[HSE12] Rh8Cu [I4/mmm]: calculated band gap = 0.0 eV
[PBEsol+U] Lu3Co2Zn [P4/mmm]: calculated band gap = 0.0 eV
[HSEsol] Pd6Cu2B [Fm-3m]: calculated band gap = 0.0 eV
[r2SCAN] CoRu2Al2 [Imm2]: calculated band gap = 0.0 eV
[r²SCAN+rVV10] Ge3Bi2Se6 [R3m], at 1 GPa: calculated band gap = 0.0 eV
[evGW0@r²SCAN] Fe2P2N3Br3 [P1] (remark: doubtful): calculated band gap = 0.6 eV
[N12-SX] SnTiPtSe6 [P312]: calculated band gap = 0.8 eV
[PBEsol] TiNi2Ga [P4/mmm]: calculated band gap = 0.0 eV
[PBEsol] orthopyroxene magnesium metagermanate, ε_biax = -1.5% in the (001) plane: calculated band gap = 3.1 eV [observed: unstrained MgGeO3 (Pbca): optical gap 5.68 eV (polycrystal, 295 K, diffuse reflectance)]
[r²SCANh] Na2LaSbTe3S [Pm]: calculated band gap = 1.8 eV
[HSE06] Cd2InSbO6 [R3], +0.75% uniaxial strain along [0001]: calculated band gap = 2.4 eV
[PBEsol] In2ScAl5N8 [Cm]: calculated band gap = 2.0 eV
[r2SCAN] Y3SiN [Pm-3m]: calculated band gap = 0.0 eV
[LDA] Pd6AuCu [P4/mmm]: calculated band gap = 0.0 eV
[evGW@r²SCAN] sulfur dioxide (SO2) [Aea2]: calculated band gap = 8.1 eV
[HSE06] TaPd9Ga2 [I4/mmm], I4/mmm ordered phase, 67% dissimilar pairs: calculated band gap = 0.0 eV
[HSE06+D3(BJ)] Nb3VS8 [P-6m2]: calculated band gap = 0.0 eV
[LDA] Co2Cu3Ni3 [Pm]: calculated band gap = 0.0 eV
[LDA] BaCo2Ge [P6_3/mmc], at 1.5 GPa: calculated band gap = 0.0 eV
[HSE06] strontium zirconate (SrZrO3) [R3c], keeping the SrTiO3 lattice: calculated band gap = 5.9 eV
[B1WC] ordered RbNaCuSb0.5P0.5 [Pm]: calculated band gap = 1.0 eV
[r2SCAN] Nb3W4Mo [P4/mmm], -3% strain along the [110] axis, no transverse cell relaxation: calculated band gap = 0.0 eV
[PBEsol] Sc2CoNiZn2 [Pmna]: calculated band gap = 0.0 eV
[HSE06] pyrochlore yttrium zirconate, [001] axis strained uniaxially by +1.2%: calculated band gap = 4.5 eV
[PBEsol] CaZn3O4 [P1], P1 ordered phase, 42% dissimilar pairs (remark: doubtful: a label or description may not fit the structure that was computed): calculated band gap = 1.3 eV
[N12-SX] CaSnCl6 [P312]: calculated band gap = 3.9 eV
[HSE06] RbAlSe2O8 [P-3m1], at 4 GPa: calculated band gap = 5.2 eV
[r2SCAN] Co7Pd [P-6m2], ε_biax = +1% in the (10-10) plane: calculated band gap = 0.0 eV
[LDA] trimanganese silicide (Mn3Si) [Pm-3n], at 2 GPa: calculated band gap = 0.0 eV [observed: Mn3Si (Fm-3m) at ambient pressure: band gap 0 eV (a metal, no gap)]
[DD-r²SCANH] CsAs4N3O6 [P6/mmm]: calculated band gap = 5.4 eV
[AM05] AuRh7 [Fm-3m]: calculated band gap = 0.0 eV
[r²SCAN+rVV10] GaAl5N5Sb [P3m1], ε_biax = +1.5% in the (0001) plane: calculated band gap = 0.0 eV